Calculated properties

| formula | symmetry | system | method | remark | result | lab value |
|---|---|---|---|---|---|---|
| rhombohedral Sr₄OSe₃ | R3̄m | - | DFT-PBEsol | - | harmonic mean of the directional hole effective masses 0.457 m_0; GH 24.56 GPa; Hill Young's modulus EH 63.55 GPa; elastic stiffness c11 73.88 GPa; elastic stiffness c12 44.93 GPa | - |
| orthorhombic CsK₄Cl₅ | Immm | - | r²SCAN+D4 | without LO-TO splitting | top zone-centre optical mode 182 1/cm | - |
| orthorhombic BaGeF₄ | Amm2 | - | r²SCAN+rVV10 | - | ΔEf -3.16 eV per atom | - |
| trigonal Ge₇Sn₉ | P3m1 | - | PET-OMat-S (machine-learned potential) | - | bulk modulus K 42 GPa | - |
| trigonal WTi₂SiC₄ | P3m1 | - | PET-OMat-S (machine-learned potential) | - | cell volume per atom 12.5 Å3/atom | - |
| monoclinic YScAu₂O₆ | P2/m | - | SevenNet-0 (machine-learned potential) | - | GH 35.62 GPa; Hill Young's modulus EH 96.89 GPa; VRH Poisson's ratio 0.360; isotropic aggregate VP 4.712 km s⁻¹; aggregate shear-wave velocity VS 2.204 km s⁻¹; Debye temperature from elastic wave velocities 305.6 K | - |
| rhombohedral ScNaSe₂ | R3m | - | DFT-PBEsol | without LO-TO splitting | top zone-centre optical mode 290 1/cm | - |
| LuScTe2BrCl | Pmm2 | +1.5% biaxial strain in the (001) plane | r²SCAN+D3(BJ) | - | strain energy 4.302 meV per atom; half-trace of the in-plane stress tensor (compression negative) 1.437 GPa | - |
| tetragonal Hg₂STe | I4̄2d | - | DFT-PBEsol | - | cell volume per atom 29.7 Å3/atom | - |
| MoPt2-type WPt₂ | - | biaxial ε∥ = +2%, (001) plane | PET-OMAD-S (machine-learned potential) | - | cell volume per atom 15.4 Å3/atom | - |
| rhombohedral Cd₄SSeTe₂ | R3m | (0001) biaxial strain, ε∥ = +1%, ε⊥ = 0 | DSH+SOC | - | calculated band-gap energy 0.92 eV | - |
| triclinic Hf₂NbV₅S₁₂ | P1 | - | LAK | doubtful: it includes the strain energy of another functional's geometry | ΔH_mix relative to HfNb₃S₆ (R3̄) and HfV₃S₆ (R3̄) 2.502 meV per atom | - |
| monoclinic BaSiP₂O₈ | C2/m | uniaxially strained by -3% along [010] | DFT-r2SCAN | - | strain energy 9.395 meV per atom; uniaxial stress (tension positive) -8.000 GPa | - |
| GaAl3Sb3As | Pmm2 | -0.75% biaxial strain in the (100) plane | DFT-r2SCAN | - | lowest optical phonon frequency at Γ (imaginary shown as negative) 64.33 1/cm | - |
| orthorhombic TaNb₄N₅ | Amm2 | in the TaW₄N₅ lattice | DFT-HSE06 | - | calculated band-gap energy 0.00 eV | - |
| monoclinic Ga₂InAsS₃ | Cm | - | SevenNet-0 (machine-learned potential) | - | cell volume per atom 24.7 Å3/atom | - |
| cubic PtGeS | P2₁3 | - | r²SCAN+SOC | - | cell volume per atom 17.1 Å3/atom | - |
| rhombohedral KB₂BiO₆ | R3̄ | - | HSE06+BSE | - | binding energy of the first direct exciton 1.414 eV; first bright exciton energy EX 2.515 eV | - |
| Ta6Zn2AlIn3 | I4mm | - | DFT-HSE06 | - | D(E) averaged from about 0.4 eV below to about 0.4 eV above EF 0.310 states/eV per atom | - |
| orthorhombic PbSn₃Te₄ | Cmmm | - | DFT-PBEsol | without LO-TO splitting | top zone-centre optical mode 116 1/cm | - |
| LiScPd2 | P4/mmm | - | PET-OMAD-S (machine-learned potential) | doubtful: the cell and its end members may not have kept one structure | ΔH_mix relative to ScPd (Pm3̄m) and LiPd (Pm3̄m) -85.85 meV per atom | - |
| rhombohedral KSr₂O₆I | R3̄ | biaxial ε∥ = -0.75%, (112̄0) plane | DFT-PBEsol | - | strain energy 0.561 meV per atom; half-trace of the in-plane stress tensor (compression negative) -0.777 GPa | - |
| trigonal Li₂TiF₆ | P3̄1m | - | SCAN | - | cell volume per atom 9.9 Å3/atom | Li2TiF6 (P42/mnm): volume 10.64 Å³/atom (diffraction) |
| monoclinic Mg₂Cd₄S₃Se₃ | Cm | - | DFT-PBEsol | - | harmonic mean of the directional hole effective masses 0.557 m_0; GH 37.67 GPa; Hill Young's modulus EH 96.21 GPa; VRH Poisson's ratio 0.277; isotropic aggregate VP 4.646 km s⁻¹ | - |
| RbSnH | Ama2 | on the lattice of KSnH | DFT-PBEsol | - | lowest optical phonon frequency at Γ (imaginary shown as negative) 51.21 1/cm | - |
| rhombohedral Hg₅Se₄Te | R3m | uniaxially strained by +1.2% along [0001] | DFT-HSE06 | - | calculated band-gap energy 0.00 eV | - |
| tetragonal MgSe | P4₂/mnm | - | DFT-PBEsol | - | cell volume per atom 27.3 Å3/atom | - |
| trigonal Al₆AsN₅ | P31m | - | PET-OMat-S+D3(BJ) (machine-learned potential) | - | bulk modulus K 164 GPa | - |
| orthorhombic LuScInF₇ | Amm2 | - | DFT (LDA) | doubtful: it includes the strain energy of another functional's geometry | ΔEf -3.69 eV per atom | - |
| rhombohedral PbSnSSe | R3m | pressure: 1.5 GPa | DFT-r2SCAN | - | lattice parameter a 4.203 Å; unit-cell edge length c 20.60 Å; ρ_calc 6.906 g/cm^3; ⟨dNN⟩ 2.937 Å; min. Pb–1NN distance 2.986 Å; maximum distance from Pb to its first-shell neighbors 3.030 Å | - |
| trigonal Mg₃Zn₃S₄Te₂ | P3m1 | - | TASK | - | harmonic mean of the directional hole effective masses 0.490 m_0 | - |
| LaYIn2Sc4Te4 | I4mm | - | DFT-r2SCAN | - | D(E) averaged from about 0.4 eV below to about 0.4 eV above EF 0.848 states/eV per atom; maximum zone-centre phonon frequency ω_max of the modelled cell 260.1 1/cm | - |